First-principles data

formula	symmetry	case	measured	method	remark	result
SrMnO3	R-3c	spins alternating (0001) planes	SrMnO3 (4H hexagonal perovskite, P63/mmc): band gap = 2.5 eV (film, UV-Vis transmission)	DFT-LDA	-	theoretical E_g (direct) 0.323 eV
Ca₂ScBiO₆ (calcium scandium bismuth oxide)	Fm3̄m	-	-	HSE06 hybrid DFT	-	theoretical E_g (direct) 4.179 eV
hafnium disulfide (HfS₂)	Fd3̄m	-	-	HSEsol	-	theoretical E_g (direct) 1.223 eV
In₂Ga₃As₅ (indium gallium arsenide)	Imm2	-	Ga0.6In0.4As (alloy, F-43m): band gap = 0.9 eV (polycrystal, direct, n-type, extrapolated to 0 K, optical absorption)	GW (G₀W₀@r²SCAN)	-	theoretical E_g (direct) 0.867 eV
Cs₂PdH₆ (cesium palladium hydride)	Fm3̄m	lattice fixed to that of Rb₂PdH₆	-	DFT-LDA	-	theoretical E_g (direct) 2.764 eV
TlAlPAs	Pmm2	-	-	TPSSh	-	theoretical E_g (direct) 0.639 eV
FrK₂Ag₃Sb₂ (francium potassium silver antimonide)	R3̄m	-	-	HSE06 hybrid DFT	-	theoretical E_g (direct) 1.710 eV
Ca₂CdPBi	Cmc2₁	-	-	r2SCAN meta-GGA	-	theoretical E_g (direct) 0.577 eV
SOBr₂	P2₁/c	pressurized to 1 GPa	-	HSE06+D3(BJ)	-	theoretical E_g (direct) 3.429 eV
TaNbO₅ (tantalum niobium oxide)	Cm	-	-	HSE06 hybrid DFT	-	theoretical E_g (direct) 4.548 eV
SnSi5N8	Pm	+6.75% shear strain between [010] and [001]	-	DFT-LDA	-	theoretical E_g (direct) 3.266 eV
Cu2CdSiO2Te2	C2	-	-	HSE12	-	theoretical E_g (direct) 2.009 eV; median optical transition energy 5.538 eV
Ge₂SnSSe₅	Cm	-	-	SCAN+rVV10	-	theoretical E_g (direct) 0.809 eV
Na₂PdO₃ (sodium palladium oxide)	C2/m	-	-	vdW-DF3-opt2	-	theoretical E_g (direct) 1.314 eV
WZ indium phosphide	-	-0.8% biaxial strain parallel to (101̄0)	InP (P63mc): band gap = 1.42 eV (nanostructure, 300 K, photoluminescence)	HSE06 hybrid DFT	-	theoretical E_g (direct) 1.519 eV; strain energy per atom 1.407 meV per atom; mean in-plane normal stress in the tension-positive convention -1.075 GPa
CuO₂F	C222₁	-	-	HSE06+D3(BJ)	doubtful	theoretical E_g (direct) 0.989 eV